DFT results

r2SCAN meta-GGA run on N₂W [P6̄m2] finished: calculated E_gap = 1.27 eV
r2SCAN meta-GGA run on Sr3VO6 [Cmc21] finished: bulk modulus B = 63 GPa
r2SCAN+rVV10 run on PtSn3O3(O2) [Pc] finished: cell volume per atom = 14.4 Å³ per atom
r2SCAN meta-GGA run on LaTiAg6 [Pmm2] finished: cell volume per atom = 19.9 Å³ per atom
r2SCAN+rVV10 run on Nb2SeO6 [P1] finished: cell volume per atom = 13.7 Å³ per atom
r2SCAN+rVV10 run on Al₅BiP₄ [Pmm2] finished: ΔE_f = -0.54 eV/atom
r2SCAN meta-GGA run on (101)-oriented AlIrMn₂PtSi surface [P2₁/m] (remark: perhaps lowered by a distortion) finished: surface energy per unit area = 1.61 J m⁻²
r2SCAN meta-GGA run on GaHf₂O₄ [P1] finished: ρ_calc = 9.27 g/cm³, ΔE vs. competing phases = 89 meV atom⁻¹, E_coh per atom = 7.02 eV/atom, D(E_F) = 0.04 per eV per atom
r2SCAN+U run on NiO₄W [I4₁md] (remark: the magnetic order is undecided) finished: magnetic moment per atom = 0.33 Bohr magnetons per atom
r2SCAN meta-GGA run on MnS₄Zr₂ [Fd3̄m] finished: magnetic moment per atom = 0.58 Bohr magnetons per atom
r2SCAN meta-GGA run on Co2ZrSi [Fm-3m] finished: ΔE_f = -0.54 eV/atom
r2SCAN+rVV10 run on As₂SeY₂Zn [Pnma] finished: magnetic moment per atom = 0.00 Bohr magnetons per atom
r2SCAN meta-GGA run on In₄N₅Sc [Cmc2₁] finished: cell volume per atom = 15.3 Å³ per atom
r2SCAN+DMFT at 600 K with a fixed double counting run on CrGe [P2₁3], double counting: fixed, bands: r2scan, kelvin: 600 finished: relative DMFT spectral weight of the magnetic ions at the poorer gap edge (taken as 0 for no gap or a gap set by a wide band) = 0.00 %
r2SCAN meta-GGA run on KTiCd5 [P4/nmm] (remark: the magnetic order is undecided) finished: maximum local magnetic moment = 1.06 μ_B, magnetic polarization J = 0.08 T, Fermi-level spin polarization magnitude = 3 %, FM stabilisation energy against the most favourable competing order = 0.0 meV per magnetic atom
r2SCAN meta-GGA run on LiSi2N3 [Imm2] finished: ΔE_f = -1.26 eV/atom
r2SCAN meta-GGA run on Fe₄Si₇ [P4̄c2] finished: cell volume per atom = 11.7 Å³ per atom
r2SCAN+rVV10 run on La2GeTe4 [P21/m] finished: ρ_calc = 6.17 g/cm³, ΔE vs. competing phases = 116 meV atom⁻¹, E_coh per atom = 4.51 eV/atom, D(E_F) = 0.23 per eV per atom
r2SCAN+U run on CdCu₂O₄ [Fd3̄m] finished: cell volume per atom = 11.3 Å³ per atom
HSE06 hybrid DFT run on Be₄P₂S [R3̄m] finished: calculated E_gap = 0.00 eV
PET-MAD, harmonic, on a structure that the potential relaxed and DFT didn't run on N₅Sc₃W [P2₁/m] finished: lowest zone-center optical phonon frequency (MLIP, imaginary shown as negative) = 83 cm-1, highest Γ-point phonon frequency without LO-TO splitting (machine-learning potential) = 928 cm-1, lowest vibrational wavenumber among modes that double the unit cell (machine-learned force field, negative when imaginary) = 47 cm-1, MLIP minimum phonon frequency ω_min (negative if imaginary, otherwise 0) = 0 cm-1, upper limit of the phonon spectrum predicted by an ML potential = 928 cm-1, average vibrational frequency calculated with a machine-learned force field = 393 cm-1
r2SCAN+U run on NiIr2O5 [Cm] finished: ρ_calc = 10.52 g/cm³, ΔE vs. competing phases = 46 meV atom⁻¹, D(E_F) = 0.36 per eV per atom
r2SCAN meta-GGA run on WFeSi2 [P-6m2] finished: cell volume per atom = 13.4 Å³ per atom
r2SCAN meta-GGA run on IrO₂ [P3̄m1] (remark: the magnetic order is undecided) finished: maximum local magnetic moment = 0.18 μ_B, magnetic polarization J = 0.13 T, Fermi-level spin polarization magnitude = 7 %, FM stabilisation energy against the most favourable competing order = 1.3 meV per magnetic atom
r2SCAN meta-GGA run on CoSnO3 [R3c] finished: modulus of rigidity (G) = 81 GPa, Young's modulus of elasticity = 212 GPa
r2SCAN meta-GGA run on Zr2SnO2 [I4/mmm] finished: magnetic moment per atom = 0.00 Bohr magnetons per atom
r2SCAN meta-GGA run on ThMgFe8B2 [P6/mmm] finished: ΔE_f = -0.08 eV/atom
r2SCAN+rVV10 run on B₂O₂S [R3̄c] finished: ΔE_f = -1.81 eV/atom
r2SCAN+rVV10 run on CsGeS₄Sc [I222] finished: magnetic moment per atom = 0.00 Bohr magnetons per atom
HSE06 hybrid DFT run on half-Heusler LiMgP [F4̄3m] finished: calculated E_gap = 2.16 eV; vs expt.: band gap = 2.3 eV (cubic MgAgAs type (C1b, half-Heusler), powder, 300 K, UV-Vis diffuse reflectance)
r2SCAN+rVV10 run on FeS₅Y₂ [P2₁/c] finished: magnetic moment per atom = 0.00 Bohr magnetons per atom
r2SCAN+U run on La2CuNiO5 [P2/c], (120) surface finished: surface energy per unit area = 0.94 J m⁻²